Computed values

compound; space group; case; method; remark; result; experimental value
FeCo3PdNi3; P-4m2; -; DFT (PBE); -; "density of states within about 0.4 eV of the Fermi level 1.131 states/eV per atom; spin polarisation near the Fermi level -56.15 %; largest spin moment on one atom 2.589 μB"; -
MgPbO2; P4mm; sheet, 1 layer; DFT-LDA; -; formation energy -1.82 eV/atom; -
SbVSe4; P2/m, no. 10; free-standing 2D crystal, 1 layer thick; PBE+D3(BJ); doubtful; "spin polarisation near the Fermi level 38.07 %; largest spin moment on one atom 1.218 μB"; -
ordered Ga0.5Al0.5N; -; slab cut parallel to the (110) plane, slab thickness ca. 8 Å, Miller indices {100} in the underlying cubic lattice, B substitution at the outermost Al positions; DFT (PBEsol); -; "mean distance to the nearest neighbour 1.867 Å; height between the outermost atoms 6.400 Å; distance from a replaced site to the nearest atom of the rest of the film 1.494 Å"; -
TaW(100) surface; Cmmm, no. 65; 8.0-Å-thick slab; PW91; doubtful: it includes the strain energy of another functional's geometry; surface energy 3.35 J/m2; -
TiTaSi4(110) surface; C2/m, no. 12; 10.3-Å-thick slab; DFT (r2SCAN); -; work function 3.62 eV; -
PtPdSi; F-43m, no. 216; neutral Pt vacancy defect, 24-atom simulation cell, with respect to the elemental phases; rev-vdW-DF2; doubtful: it includes the strain energy of another functional's geometry; formation energy 2.09 eV; -
MnCdV2O7; C2, no. 5; -; CHGNet 0.3.0 (machine-learned potential); not the ground state; elastic Debye temperature 292.4 K; -
rhombohedral tungsten disulphide; -; free-standing 2D crystal, 1 layer thick; LDA (VWN); -; calculated smallest direct gap 1.911 eV; bulk WS2 (3R, R3m): smallest direct gap = 2.06 eV (77 K, A exciton transition energy, exciton binding not added)
InBAlAs3(100) surface; Imm2, no. 44; 3.8-Å-thick slab; DFT-LDA; -; electron affinity 4.11 eV; -
Ta3Ge2Si4; C222, no. 21; -; optB88-vdW; -; density of states within about 0.4 eV of the Fermi level 0.306 states/eV per atom; -
W2HfTiO8; Pmmm, no. 47; -; PET-MAD-S 1.6 (machine-learned potential); doubtful: the cell and its end members may not have kept one structure; energy of mixing from WTiO4 and WHfO4 in the Pmmm structure 5.662 meV/atom; -
germanium(111) surface; -; H-terminated 16.4 Å slab; PBE+SOC; doubtful: it includes the strain energy of another functional's geometry; surface energy relative to the bulk and H2 molecules 0.307 J/m²; -
ordered Sc0.8In0.2N; R-3m, no. 166; neutral N interstitial, 30-atom simulation cell, with respect to the elemental phases; vdW-DF-C09; doubtful: it includes the strain energy of another functional's geometry; formation energy 2.92 eV; -
corundum-type indium sesquioxide; R-3c, no. 167; substitutional Mo impurity at the In site, sublattice concentration 1/16; r2SCAN+rVV10; -; "calculated widest gap near the Fermi level 1.987 eV; calculated gap between filled and empty levels 0.000 eV"; undoped In2O3 (corundum type, R-3c): band gap = 3.0 eV (approximate)
K2Ag2TiTe4; P42/mcm, no. 132; -; DFT (r2SCAN); -; formation energy -0.83 eV/atom; -
YNbPd; I4mm; (110) surface, 9.1 Å film; DFT (PBEsol); -; density of states within about 0.2 eV of the Fermi level 1.071 states/eV per atom; -
HfZr7N8; C2/m; -; PET-OMat-S (machine-learned potential); -; formation energy -1.82 eV/atom; -
cubic perovskite caesium cadmium fluoride; -; neutral Cs vacancy defect, 40-atom simulation cell, with respect to the elemental phases; DFT (PBE); -; formation energy 5.74 eV; -
M'-YTaO4; P2/c; -; PW91; -; calculated band gap 3.96 eV; optical gap = 5.1 eV (at an unstated temperature, from absorption and luminescence, on a powder)
YLuTa2O8; P2; Ti substituting for Ta (site 2 of 2), 1 in 4; TPSS; -; "calculated widest gap near the Fermi level 3.658 eV; calculated gap between filled and empty levels 0.000 eV"; -
Ni2PAsS2; P21; (001) surface, 11.3 Å film; DFT (PBE); -; density of states within about 0.2 eV of the Fermi level 0.496 states/eV per atom; -
Sb2Ge3O9; -; free-standing 2D crystal; revTPSS; -; ionization energy 6.44 eV; -
3R-MoSSe; R3m; -; PBE+D3(BJ); -; mean electron effective mass 0.59 m_e; -